Formula, Symmetry, Case, experimental value, Functional, Remark, Result
β-tungsten monoboride, -, -0.8% uniaxial strain along [010], "unstrained WB (Cmcm): band gap = 0 eV (a metal, no gap)", HISS+SOC, -, calculated band gap 0.00 eV
C20H8N2S4, P21, at 1.5 GPa, -, rVV10, -, frequency of the lowest Γ-point optical mode (negative values denote imaginary frequencies) 12.32 1/cm
Pt2TiS6, P-31m, -, -, LDA (VWN), -, calculated band gap 0.59 eV
ZrWSe3Te, P-3m1, -, -, AM05, -, density of states N(E) averaged over approximately E_F ± 0.4 eV 0.256 states/eV per atom
NbGa4Se8, C2/m, -, -, r2SCAN meta-GGA, -, density of states N(E) averaged over approximately E_F ± 0.4 eV 0.216 states/eV per atom
Co6BSnPb, P4/nmm, -, -, PBEsol+DMFT, -, largest persistent d-electron local moment in the paramagnet 0.366 μ_B; largest instantaneous d-electron local moment 1.448 μ_B; quasiparticle mass enhancement 1/Z 1.709
NiMo4Ru, P3m1, -, -, SevenNet-0 (machine-learned potential), -, volume 14.9 Å3/atom
Mn2CoZn, F-43m, -, -, M06-SX, not the ground state, magnetization M 2.58 μB/atom
ZnCdS2, P4/mmm, -, -, DFT-LDA, -, density of states N(E) averaged over approximately E_F ± 0.2 eV 0.210 states/eV per atom; average Fermi velocity 3.761 10⁵ m/s
GaAgSO, P1, P1 order with 60% unlike pairs, -, HSE06 hybrid DFT, doubtful: a label or description may not fit the structure that was computed, median energy of optical excitations 7.450 eV
In3AsSb2, P-3m1, -0.8% uniaxial strain along [0001], -, PET-OMAD-S (machine-learned potential), -, volume 25.7 Å3/atom
C24H18NPS, P-1, -, "a = 9.731, b = 9.785, c = 11.128 Å (single crystal, 293 K, single-crystal X-ray diffraction, on the paper's own axes)", rVV10, -, cell parameter a 9.597 angstrom; cell parameter along the b axis 9.625 angstrom; c 10.94 angstrom; crystal density 1.393 g/cm³; mean distance to the closest neighbouring atom 1.172 angstrom; minimum first-shell distance around N 1.422 angstrom
La2WO6, Pmn21, -2.25% biaxial strain in the (001) plane, "unstrained La2WO6 (Pmn21): volume = 15.04 Å³/atom (298 K, diffraction)", optB88-vdW, -, volume 14.9 Å3/atom
zircon-type ScVO4, I41/amd, -1.2% uniaxial strain along [001], "unstrained ScVO4 (I41/amd): optical gap = 3.49 eV (77 K, lowest band of the luminescence excitation spectrum)", r2SCANh, -, calculated minimum direct energy gap 3.989 eV; median energy of optical excitations 7.930 eV
AlZn5Sc6, Cmmm, -, -, DFT-LDA, -, calculated band gap 0.00 eV
rhombohedral LAO, R-3c, +1.5% shear strain between [0001] and [11-20], "unstrained LaAlO3 (perovskite, R-3c): band gap = 5.6 eV", HSE06 hybrid DFT, -, calculated minimum direct energy gap 5.192 eV; median energy of optical excitations 10.67 eV